First-principles data

Calculations on CuSn2ZnO4 [#99] with PBE+D3(BJ) yield a formation energy from the elements of -1.04 eV atom⁻¹. Calculations on AlBN2 [#187] with PET-OMat-S (machine-learned potential) (remark: doubtful: it includes the strain energy of another functional's geometry) yield a formation energy from the elements of -0.48 eV atom⁻¹. With DFT-PBE, we obtain for TiWCo6 [#123] a formation energy from the elements of -0.19 eV atom⁻¹. As measured, CaNb2O6 (Pbcn) has a formation enthalpy of -2664 kJ/mol (powder, 298.15 K). Calculations on CaNb2O6 [R3] with DFT-r2SCAN (remark: doubtful: it includes the strain energy of another functional's geometry) yield a formation energy from the elements of -3.04 eV atom⁻¹.